Simulation summary

We ran SevenNet-0 (machine-learned potential) on Mg₂Cu₃Ag in R3̄m and found that its atomic volume is 15.7 Å³ per atom.

We ran PET-OMAD-S (machine-learned potential) on In2GeSiO7 in Cm (-3% uniaxial strain along [100]) and found that its atomic volume is 12.4 Å³ per atom.

We ran LAK on BaCl₂ in P6̄2m (-1.5% strain along [112̄0], no Poisson relaxation) and found that its electron band mass is 0.58 m_0.

When FePt₃B₂ in Fmm2 is calculated with PBE, the magnetization M is 0.43 μB per atom.

When CrMn₂GaN in P4/mmm (-1% equibiaxial strain in (001)) is calculated with LDA, the strain perpendicular to the (001) plane is 0.524 %.

We ran r2SCAN on HfTi2VSi4 in Pmm2 and found that its E_form is -0.44 eV per atom.

When LaSc₂S₄I in P4/mmm is calculated with PET-OMAD-S (machine-learned potential), the K0 is 50 GPa.

In the lab, Si3N4 (amorphous) at ambient pressure shows a band gap of 5.0 eV (approximate value). We ran LDA on willemite-II Si₃N₄ in I4̄3d (under 4 GPa pressure) and found that its calculated band gap Eg is 3.98 eV.

When HfTaSe₂Te₂ in Cm is calculated with r2SCAN+D3(BJ) (remark: doubtful: the average over energy may be far from the value at the Fermi level itself, and can even change the other way), the average DOS within approximately ±0.4 eV of the Fermi level is 0.431 states/eV per atom.

Experiment gives unstrained Pd3Sn (Pm-3m) a volume of 15.71 Å³/atom (diffraction). We ran PBE on Cu3Au-type Pd₃Sn (uniaxial strain ∥ [111]: +0.5%) and found that its atomic volume is 16.9 Å³ per atom.

When BaSrCuO₃ in Imm2 (-1% equibiaxial strain in (001)) is calculated with SevenNet-0+D3(BJ) (machine-learned potential), the elastic strain energy is 1.605 meV atom⁻¹ and the average in-plane stress (tensile positive) is -1.673 GPa.

In the lab, AgHgAsS3 (Cc) shows a = 6.643, c = 7.732 Å (X-ray diffraction, on the paper's own axes). In the lab, unstrained AgHgAsS3 (laffittite, Cc) shows a density of 6.15 g/cm³ (calculated from lattice parameters, X-ray). When laffittite (AgHgAsS₃) (+1% equibiaxial strain in (001)) is calculated with PBE, the length of lattice vector a is 6.852 Å, the b is 11.63 Å, the c-axis length is 7.862 Å, the D_calc is 5.554 g cm⁻³, the nearest-neighbor distance averaged over all atoms is 2.380 Å and the d_min(As–first shell) is 2.288 Å.

When ordered Ta₀.₅Nb₀.₅P in Pmm2 is calculated with PBE (remark: doubtful: it includes the strain energy of another functional's geometry), the E_form is -0.98 eV per atom.

We ran PBEsol on Sc₂GaAlN₄ in Imm2 and found that its longest Sc bond length in the first coordination shell is 2.282 Å.

We ran PET-OMat-S (machine-learned potential) on ordered OsGe₀.₂₅Si₀.₇₅ in R3 and found that its C44 is 60.96 GPa.

When Mg₃ZnSi₂O₈ in R3̄m is calculated with SevenNet-0 (machine-learned potential), the minimum optical phonon frequency ω_min at the Γ point (imaginary modes negative) is 132.0 cm^-1.